Q: What does GGA-PBE give for the (001) surface of bcc Fe [Im-3m] (8.5 Å film)?
A: The density of states within about 0.2 eV of the Fermi energy is 1.101 states/eV per atom, the spin polarization ratio near the Fermi energy is -42.72 % and the highest spin magnetic moment among all atomic sites is 2.943 Bohr magnetons.

Q: What does rev-vdW-DF2 give for Hf3Ti3Mo2N4 [C2]?
A: The theoretical bandgap is 0.00 eV.

Task: estimate the DFT-LDA result for a (112̄0) slab of CuPt-type In₀.₅Al₀.₅P (film 6.0 angstroms in thickness).
Answer: EA 5.02 eV

Task: estimate the GGA-PBE result for the (100) surface of K2S3 [Cmc21] (11.0 Å film).
Answer: average nearest-neighbor distance ⟨d_NN⟩ 2.522 Å, film thickness (nucleus to nucleus) 10.50 Å and minimum distance between any two atoms 2.083 Å

Task: estimate the GGA-PBE result for a (112̄0) slab of PdPtTe₂ [No. 164] (film 8.4 angstroms in thickness) (remark: doubtful: it includes the strain energy of another functional's geometry).
Answer: E_surf 0.51 J m⁻²

Task: estimate the MACE-MPA-0 (machine-learned potential) result for PtSiS [P213].
Answer: volume per atom 16.7 A^3/atom

Q: What does MS2 give for a (010) slab of InGaAlP₃ [No. 8] (film 8.0 angstroms in thickness)?
A: The VBM depth below vacuum is 5.73 eV.

Q: What does rev-vdW-DF2 give for a (010) slab of ordered W₀.₅Mo₀.₅ [No. 65] (film 6.7 angstroms in thickness)?
A: The density of states within about 0.2 eV of the Fermi energy is 0.917 states/eV per atom.

Task: estimate the GGA-PBEsol result for a neutral H vacancy in goethite (HFeO2) [Pnma] (32-atom cell).
Answer: total spin magnetic moment of the cell 1 Bohr magnetons and highest spin magnetic moment among all atomic sites 3.540 Bohr magnetons

Task: estimate the DFT-LDA result for thallium hexachlorostannate [No. 139].
Answer: average electron effective mass 0.44 m₀

Q: What does GFN1-xTB (tight binding) give for ordered Sn₀.₁₂₅Si₀.₃₇₅Ge₀.₅ [No. 156]?
A: The density of states within about 0.4 eV of the Fermi energy is 0.122 states/eV per atom.

Q: What does GGA-PBE give for a (010) slab of ordered In₀.₂₅Ga₀.₇₅As [No. 8] (film 6.2 angstroms in thickness)?
A: The theoretical bandgap is 0.91 eV.
Experimentally, In0.25Ga0.75As (alloy, F-43m) has a band gap of 1.18 eV (film, strained on GaAs, optical measurement).

Q: What does PET-OMat-S (machine-learned potential) give for the (110) surface of rock-salt ScN [Fm-3m] (6.3 Å film)?
A: The E_surf is 2.45 J m⁻².

Task: estimate the MACE-MPA-0 (machine-learned potential) result for indium monotelluride [No. 140].
Answer: volume per atom 33.9 A^3/atom
When InTe (Fm-3m) is measured, the volume is 29.22 Å³/atom (diffraction).

Task: estimate the PBE+D3(BJ) result for a (101̄0) slab of ordered Mg₀.₅Zn₀.₅O [No. 166] (film 5.2 angstroms in thickness).
Answer: VBM depth below vacuum 3.92 eV

Q: What does GGA-PBE give for TaNb₃As₄O₂₀ [No. 6]?
A: The ρ is 3.931 g cm⁻³, the average nearest-neighbor distance ⟨d_NN⟩ is 1.759 Å, the lattice parameter a is 6.945 Å, the b-axis lattice constant is 5.567 Å, the cell length c is 11.79 Å and the conventional unit-cell parameter β is 90.02 deg.

Task: estimate the PET-OMat-S+D3(BJ) (machine-learned potential) result for Co₄Sb₃AsS₄ [No. 146].
Answer: bulk modulus 136 GPa

Q: What does HSE03 give for a sheet of 2H-MoTe2 [P63/mmc] (3 layers)?
A: The VBM depth below vacuum is 5.03 eV.
Experiment gives MoTe2 (P63/mmc) an ionisation energy of 4.9 eV ((0001) face, photoemission).

Task: estimate the GGA-PBE result for a N_O center in scandium oxide [No. 167] (1 of 24 replaced).
Answer: ΔE_sub 5.53 eV

Task: estimate the GGA-PBEsol result for Hf₂GeSiO₈ [No. 82].
Answer: average electron effective mass 1.20 m₀

Q: What does GGA-PBE give for a 2D sheet of germanium diselenide?
A: The EA is 4.36 eV.

Q: What does PET-OMAD-S (machine-learned potential) give for TaNbN2 [C2]?
A: The volume per atom is 10.7 A^3/atom.

Q: What does DFT-LDA give for a 2D sheet of NbWSe₄ [No. 59] (number of layers: 2)?
A: The theoretical bandgap is 0.00 eV.

Q: What does MACE-MPA-0 (machine-learned potential) give for Sb substituting for Zn (site 2 of 2) in CdHgZn2S4 [P3m1] (1 in 8)?
A: The ΔE_sub is 2.31 eV.

Q: What does GGA-PBEsol give for Y₄O₄TeSe [No. 65]?
A: The ρ is 5.802 g cm⁻³, the average nearest-neighbor distance ⟨d_NN⟩ is 2.437 Å, the lattice parameter a is 5.433 Å, the b-axis lattice constant is 12.14 Å, the cell length c is 5.433 Å and the average distance d_avg from Te to the 22 nearest atoms is 3.594 Å.

Task: estimate the GGA-PBEsol result for a neutral Cu-on-Ge antisite in Cu3Ge [P-6m2] (36-atom cell).
Answer: mean outward relaxation of the nearest neighbours around the defect -0.044 Å and displacement d_max of the most displaced host atom 0.074 Å

Task: estimate the optB86b-vdW result for a (110) slab of VNiSi [No. 216] (film 9.6 angstroms in thickness).
Answer: electron work function 4.86 eV

Task: estimate the HSE result for Be substituting for Al (site 2 of 2) in Ga4Al2SbAs5 [P3m1] (25% Be).
Answer: theoretical energy gap between occupied and unoccupied states 0.000 eV

Q: What does r²SCAN give for a Va_Li⁰ center in γ-lithium aluminate (32-atom simulation cell)?
A: The total spin magnetic moment of the cell is 1 Bohr magnetons and the highest spin magnetic moment among all atomic sites is 0.169 Bohr magnetons.

Task: estimate the r²SCAN result for a (100) slab of YRu₂Si₂ [No. 139] (film 4.1 angstroms in thickness).
Answer: electron work function 4.38 eV

Q: What does WC give for an Al_Si center (site 1 of 3) in silica [No. 5] (1 of 8 replaced)?
A: The total spin magnetic moment of the cell is 1 Bohr magnetons and the highest spin magnetic moment among all atomic sites is 0.230 Bohr magnetons.

Q: What does GGA-PBEsol give for a (112̄0) slab of ordered Hf₀.₇₅Zr₀.₂₅N [No. 166] (film 6.4 angstroms in thickness)?
A: The average nearest-neighbor distance ⟨d_NN⟩ is 2.150 Å, the film thickness (nucleus to nucleus) is 4.645 Å and the minimum distance between any two atoms is 2.115 Å.